* monoclinic MgGeO₃ (magnesium metagermanate) (space group P2₁/m), +3% uniaxial strain along [010]: HSE06+D3 volume 12.4 Å³/atom [expt.: unstrained MgGeO3 (C2/c): volume = 10.88 Å³/atom (293 K, diffraction)]
* FePt3 (space group I4/mmm), +1.5% biaxial strain in the (001) plane: HSE12s magnetic moment 1.25 μB/atom [expt.: unstrained FePt3 (disordered fcc, Fm-3m): saturation moment per atom = 1 μB (disordered by cold working, low temperature)]
* rhombohedral Bi₂Sb₂O₃ (space group R3̄m): r2SCAN+D3(BJ) density of states within about 0.2 eV of the Fermi level 0.127 states/eV per atom
* CaSnNb2O8 (space group I-4m2): DFT-PBEsol hole mass (harmonic mean over directions) 4.398 m_e, median energy of the optical transitions 7.077 eV
* orthorhombic Hf₄Fe₄Cu₂Rh₂AlIn₃ (space group Fmm2), -1% biaxial strain in the (001) plane: HSE12s density of states within about 0.4 eV of the Fermi level 0.245 states/eV per atom, spin polarisation near the Fermi level 11.68 %, largest spin moment on one atom 2.896 μB
* triclinic C₂₂H₁₈O₂ (space group P1̄), at 0.5 GPa: SG4 calculated smallest direct gap 1.983 eV
* orthorhombic W₃Co₃Pt₂ (space group Pmm2): EV93 density of states within about 0.2 eV of the Fermi level 0.819 states/eV per atom, spin polarisation near the Fermi level -32.70 %, largest spin moment on one atom 1.749 μB
* PtPdSi2 (space group P4/mmm): DFT-HSE06 calculated band gap 0.00 eV
* CoFe (space group P-3m1): DFT-r2SCAN (remark: not the ground state) magnetic moment 2.24 μB/atom [expt.: CoFe (ordered CsCl type, Pm-3m): saturation moment per atom = 2.5 μB (298 K, atomically ordered, approximate value)]
* tetragonal Pb₅CdSe₃S₃ (space group P4/mmm): PET-MAD-S 1.6 (machine-learned potential) bulk modulus 51 GPa
* Mg3Cu2Cd2P4 (space group P-3m1): DFT-r2SCAN density 4.719 g/cm³, mean distance to the nearest neighbour 2.533 Å, lattice constant a 4.008 Å, lattice constant c 13.88 Å, mean distance from the Cd site to its 7 nearest neighbours 2.800 Å
* orthorhombic Ga₄AlAsBi₄ (space group Imm2): PET-OMat-S (machine-learned potential) lowest optical phonon at the zone centre (negative if imaginary) 29.27 cm⁻¹
* tetragonal IrPtAg₃Al₅ (space group P4mm): DFT-r2SCAN formation energy -0.39 eV/atom
* cubic ZrSb (space group P2₁3): TM density of states within about 0.2 eV of the Fermi level 0.406 states/eV per atom
* hexagonal Hf₃Ni₃Ge₂Si (space group P6̄2m): DFT-r2SCAN volume 14.9 Å³/atom
* rhombohedral Li₂CaMgF₆ (space group R3): DFT-HSE06 (remark: doubtful) hole mass (harmonic mean over directions) 2.488 m_e